[MACE-MPA-0 (machine-learned potential)] Cd4ZnS3Te2 (I4mm) (remark: without LO-TO splitting): highest Γ-point phonon frequency = 293 cm⁻¹
[DFT (PBE)] potassium copper iron fluoride K₂CuFeF₆ (P4/mmm): formation energy from the elements = -2.26 eV/atom
[DFT (PBEsol)] cubic BaZrO₃ (Pm3̄m), -1.6% uniaxial strain along [110] (remark: doubtful): hole effective mass (harmonic mean over directions) = 1.160 m₀
[DFT (PBE)] HfGeSi₂O₈ (P3m1): cell volume per atom = 21.6 Å³/atom
[DFT-LDA] TaRe (Cmmm), +0.5% uniaxial strain along [010]: lowest zone-center optical phonon frequency (negative if imaginary) = 141.9 cm⁻¹
[DFT (PBEsol)] SrAgSF (P4/nmm), -1.2% uniaxial strain along [001] (remark: doubtful): ε_∞ (isotropic average) = 5.354, direction-averaged n(0) = 2.314
[DFT (PBE)] Zn₃O₂S (Imm2), at 12 GPa (remark: doubtful): hole effective mass (harmonic mean over directions) = 0.381 m₀
[PET-OMAD-S (machine-learned potential)] CsRbCu2Hf2N4 (I-42m), +1.5% biaxial strain in the (001) plane, other dimensions held: E_strain = 6.009 meV/atom, average of the two in-plane principal stresses (tension taken as positive) = 3.397 GPa
[DFT (PBEsol)] strontium hafnium ruthenium oxide Sr₂HfRuO₆ (I4/m): formation energy from the elements = -2.65 eV/atom
[DFT (PBEsol)] copper indium telluride CuInTe₂ (R3̄m): calculated bandgap = 0.00 eV [observed: CuInTe2 (I-42d): band gap = 0.95 eV]
[DFT (PBE)] WMoGeSi₃ (P4mm), +2% biaxial strain in the (001) plane, other dimensions held: DOS within ~0.2 eV of E_F = 0.115 states/eV per atom
[SevenNet-0 (machine-learned potential)] lithium phosphide Li₃P (P6/mmm): cell volume per atom = 20.6 Å³/atom [observed: Li3P (P63/mmc): volume = 14.63 Å³/atom (167 K, diffraction)]